Calculated properties

[rVV10] Ca2PbBr6 (C2/m): formation enthalpy = -1.95 eV atom⁻¹
[hybrid DFT (HSE06)] ZnPbF6 (R-3), +2% uniaxial strain along [1-100] (remark: without LO-TO splitting): highest-frequency Γ mode without LO–TO splitting = 584 cm-1
[hybrid DFT (HSE06)] K2AlH5 (P4/mmm): formation enthalpy = -0.27 eV atom⁻¹
[PET-MAD-S 1.6 (machine-learned potential)] In2Al5As4Bi3 (R3m), on the lattice of In2Al5As4Sb3 (remark: without LO-TO splitting): highest-frequency Γ mode without LO–TO splitting = 377 cm-1
[DFT (r2SCAN)] NiZnAs (P4/nmm): N(E) within ~0.2 eV of E_F = 0.426 states/eV per atom, free-carrier plasma energy averaged over all directions = 4.877 eV, in-plane Drude plasma frequency = 5.079 eV, Drude ħω_p (c-axis component) = 4.446 eV, product of resistivity and electron mean free path, averaged over directions = 11.72 10⁻¹⁶ Ω m², in-plane ρλ product = 11.09 10⁻¹⁶ Ω m²
[PET-OMat-S (machine-learned potential)] CdHgSeTe (P3m1) (remark: without LO-TO splitting): highest-frequency Γ mode without LO–TO splitting = 168 cm-1
[hybrid DFT (HSE06)] KGe2H3O5 (P1): formation enthalpy = -1.19 eV atom⁻¹
[DFT (LDA)] zinc-blende cadmium telluride, +0.8% uniaxial strain along [110] (remark: without LO-TO splitting): highest-frequency Γ mode without LO–TO splitting = 150 cm-1 [measured: unstrained CdTe (F-43m): highest zone-centre phonon 141 cm⁻¹ (Raman scattering)]
[DFT (PBEsol)] BeCd3Te3S (Cm), on the lattice of BeZn3Te3S: lowest optical phonon frequency at Γ (imaginary shown as negative) = 14.07 cm-1
[hybrid DFT (HSE06)] Sc3In2YN6 (P2/m): calculated E_gap = 1.84 eV
[DFT (PBEsol)] AlGa3P4 (P3m1): lowest optical phonon frequency at Γ (imaginary shown as negative) = 63.00 cm-1
[DFT (r2SCAN)] SrPbO3 (strontium plumbate) (C2/m): effective mass of electrons = 0.34 mₑ
[DFT (r2SCAN)] SrCoO2 (P3121): volume per atom = 15.1 Å³ per atom
[SOGGA] chalcopyrite-type zinc tin antimonide, -2% uniaxial strain along [110]: E_strain = 2.544 meV/atom, uniaxial stress (tension positive) = -1.361 GPa
[AM05] AlAsO4 (P3121): calculated E_gap = 4.37 eV
[DFT (PBEsol)] RuRh (P4/mmm) (remark: doubtful): ΔE_mix vs. Fm-3m Rh and Fm-3m Ru = 3.642 meV/atom
[hybrid DFT (HSE06)] Hg2SiS4 (I-42m): C13 = 32.98 GPa, C33 = 53.79 GPa, C44 = 24.85 GPa, Poisson's ratio (Hill) = 0.309, polycrystalline P-wave velocity = 3.316 km s⁻¹, v_t (polycrystal) = 1.743 km s⁻¹
[DFT (r2SCAN)] hexagonal InFeO3 (P63/mmc), at 3 GPa (remark: not the ground state; without LO-TO splitting): highest-frequency Γ mode without LO–TO splitting = 658 cm-1
[r2SCAN0] BaSrTeBr2 (P2/m): calculated E_gap = 4.35 eV
[DFT (r2SCAN)] Cd2HgZnS4 (P3m1): lowest optical phonon frequency at Γ (imaginary shown as negative) = 23.89 cm-1, Tr(κ_L)/3 at room temperature = 2.204 W/mK, κ_L perpendicular to c at room temperature = 2.644 W/mK, lattice contribution to the c-axis thermal conductivity at room temperature = 1.325 W/mK, lattice thermal conductivity (κ_xx + κ_yy + κ_zz)/3 at room temperature with one isotope per element = 2.245 W/mK
[PET-OMat-S (machine-learned potential)] Li2BeSi (F-43m): lowest optical phonon frequency at Γ (imaginary shown as negative) = 322.3 cm-1, Tr(κ_L)/3 at room temperature = 6.133 W/mK, lattice thermal conductivity (κ_xx + κ_yy + κ_zz)/3 at room temperature with one isotope per element = 6.246 W/mK
[AM05] NiAs-type scandium monotelluride, -2% uniaxial strain along [1-100]: calculated E_gap = 0.00 eV
[DFT (PBEsol)] Al2CS (I-42d): C33 = 169.4 GPa, C44 = 94.00 GPa, Poisson's ratio (Hill) = 0.260, polycrystalline P-wave velocity = 8.760 km s⁻¹, v_t (polycrystal) = 4.986 km s⁻¹, Debye temperature derived from elastic moduli = 666.4 K
[DFT (PBEsol)] Al8NP7 (P-4m2), at 6 GPa: calculated E_g^dir = 0.726 eV